| compound | space group | system | method | remark | calculated band gap [eV] | measured |
|---|---|---|---|---|---|---|
| Te | - | (0001) film, about 12 Å thick, with Se for the outermost Te | PBEsol | - | 0.00 | - |
| Hf2TiS3Se3 | Cm | sheet, 1 layer | HSE06 | - | 1.03 | - |
| Nb$_4$CN | #11 | (010)-oriented surface, t$_{film}$ = 9.3 Å | PBEsol | - | 0.00 | - |
| wurtzite aluminium phosphide | - | (10$\bar{1}$0)-oriented surface, t$_{film}$ = 10.0 Å | LDA | - | 1.71 | bulk AlP (F-43m): band gap 2.52 eV (0 K, indirect) |
| rock-salt yttrium bismuthide | #225 | (001)-oriented surface, t$_{film}$ = 15.8 Å | PBEsol | - | 0.00 | bulk YBi (Fm-3m): band gap 0 eV (metallic, no gap) |
| Sr$_2$CuO$_4$ | #139 | (001)-oriented surface, t$_{film}$ = 12.2 Å | r²SCAN | - | 0.00 | - |
| γ-MoC | P-6m2 | (11-20) surface, 4.3 Å film | r²SCAN | - | 0.00 | bulk MoC (phase not stated): band gap 0 eV (a metal, no gap) |
| ordered Ge$_{0.5}$Si$_{0.5}$O$_2$ | #31 | (100)-oriented surface, t$_{film}$ = 7.0 Å | HSE06@PBE | - | 2.84 | - |
| AlTaO$_4$ (aluminium tantalate) | #13 | (001)-oriented surface, t$_{film}$ = 9.8 Å | HSE06@PBE | - | 4.87 | - |
| BiSbTe3 | R3m | sheet, 1 layer | r²SCAN+D4 | - | 1.08 | - |
| Janus SnSSe | #156 | - | HSE06@PBE | - | 1.40 | SnSSe (alloy, P-3m1): band gap 1.59 eV (nanostructure, diffuse reflectance) |
| alpha-zirconium | - | (11$\bar{2}$0)-oriented surface, t$_{film}$ = 4.8 Å | BLYP | - | 0.00 | bulk Zr (hexagonal, P63/mmc): band gap 0 eV (a metal, no gap) |
| α-tin monoselenide | - | ultrathin sheet, 3L | GLLB-SC | doubtful | 1.50 | SnSe (alpha phase, Pnma): band gap 1.4 eV (few layers, film, 6 layers, 4.2 K, scanning tunneling spectroscopy) |
| Na2GeO3 | Cmc21 | - | PBEsol | - | 3.04 | - |
| ScCdInO4 | R3m | (11-20) surface, 6.8 Å film | PBE0+D3(BJ)-ATM | - | 3.88 | - |
| Sn$_3$SeS$_5$ | #146 | - | HSE06 | - | 1.86 | - |
| romarchite (stannous oxide) | - | ultrathin sheet, 3L | LDA | - | 0.48 | SnO (P4/nmm): optical gap 4.2 eV (nanostructure, 1 layer, electron energy-loss onset) |
| ordered GaSe$_{0.5}$S$_{0.5}$ | #156 | - | PBEsol+D3(BJ) | - | 1.01 | - |
| MgZnO2 | - | (11-20) film, about 8 Å thick ({110} on the underlying cubic axes), with Sn for the outermost Zn | PBEsol | - | 2.41 | - |
| TiTaN$_2$ | #164 | - | PBEsol | - | 0.00 | - |
| FeSi-type RuSi | P213 | - | PBE | - | 0.22 | band gap 0.26 eV (electrical transport) |
| ordered Sn$_{0.5}$Ge$_{0.5}$ | #216 | (110)-oriented surface, 8.8-Å-thick slab passivated with hydrogen | PBE | - | 0.54 | - |
| LiBiSeTe | #31 | - | HSE06@PBE | - | 1.20 | - |
| ordered Ga$_{1.5}$Al$_{0.5}$O$_3$ | #146 | - | r²SCANh | - | 4.61 | Ga1.5Al0.5O3 (alloy, monoclinic beta, C2/m): band gap 5.15 eV (film, XPS energy loss onset) |
| YInGa$_2$Al$_2$N$_6$ | #1 | - | r²SCAN | - | 2.40 | - |
| ordered PbZr$_{0.5}$Ti$_{0.5}$O$_3$ | #38 | (010)-oriented surface, t$_{film}$ = 4.0 Å | HSEsol | - | 2.48 | - |
| ordered In$_{0.5}$Ga$_{0.5}$Se | #164 | ultrathin sheet, 1 ML | LDA | - | 1.45 | - |
| beta-V2O5 | P21/m | sheet, 2 layers | HSEsol | - | 2.89 | bulk V2O5 (Pmmn): band gap 2.1 eV |
| ordered Sn$_{0.5}$Ge$_{0.5}$Sb$_2$S$_{1.5}$Te$_{2.5}$ | #6 | - | LDA | - | 0.00 | - |
| Hf$_2$PtNiSn$_2$ | #160 | (11$\bar{2}$0)-oriented surface, t$_{film}$ = 6.6 Å | PBEsol | - | 0.00 | - |
| TiSiO4 | Pmc21 | (010) surface, 15.3 Å film | WC | - | 3.12 | - |
| Ag$_7$AuZn$_8$ | #221 | - | PBEsol | - | 0.00 | - |